Computed values

Within DFT (LDA), a sheet of GeSb2SeTe3 (space group R3m) (2 layers) (remark: doubtful) is found to have a work function of 4.4 eV.
Within DFT-PBE, a thin film exposing the (001) face of CoPt (thickness ≈ 9 Å, indexed as {10-10} in the underlying hexagonal cell) is found to have a work function of 5.3 eV.
Within DFT-PBEsol, the (11-20) Ti2CO surface (space group R-3m) (film thickness 6.0 Å) is found to have a work function of 3.5 eV.
Within DFT-PBEsol, the (11-20) IrAl3 surface (space group R-3m) (film thickness 4.3 Å) is found to have a work function of 4.5 eV.
A nanosheet of Ge2P2Te (space group P-3m1) (1L nanosheet) was studied in PBE+D3(BJ), where its work function equals 4.9 eV.
Within r2SCAN+D3(BJ), the (100) Mg3RuC4 surface (space group Immm) (film thickness 5.1 Å) is found to have a work function of 3.9 eV.
Within DFT-PBEsol, the (11-20) CuPt-ordered Ga2AsSb surface (space group R3m) (film thickness 6.3 Å) is found to have a work function of 4.8 eV.
Within DFT-PBE, the (11-20) HfTiTaN3 surface (space group P3m1) (film thickness 6.1 Å) is found to have a work function of 2.9 eV.
the (111) Pd surface (space group Fm-3m) (film thickness 6.7 Å) was studied in DFT-PBE, where its work function equals 5.2 eV. Experiment gives it a work function of 5.68 eV (single crystal, (111) face, photoelectron threshold yield in ultrahigh vacuum).
A thin film exposing the (001) face of CoAl (thickness ≈ 12 Å, indices referred to the ordered cell) was studied in optB86b-vdW, where its work function equals 4.5 eV.
the (010) Ni2GeSi surface (space group P2_1/m) (film thickness 6.8 Å) was studied in DFT-PBE, where its work function equals 4.7 eV.
The (11-20) surface of Mo2N (space group R-3m) (7.3 Å film) was studied in DFT-PBE, where its work function equals 4.1 eV. In the lab, Mo2N (phase not stated) shows a work function of 5.33 eV.
the (110) Ta2MoCo surface (space group Fm-3m) (film thickness 4.4 Å) was studied in DFT-PBE, where its work function equals 4.1 eV.
A (10-10) film of Ti (about 13 Å thick, with Ta for the outermost Ti) was studied in DFT-PBE, where its work function equals 4.1 eV.
A sheet of BiTaSe4 (space group P2/m) (1 layer) was studied in DFT (LDA), where its work function equals 5.6 eV.
the (100) PtNiAl2 surface (space group Pmn2_1) (film thickness 8.3 Å) was studied in SCAN, where its work function equals 4.9 eV.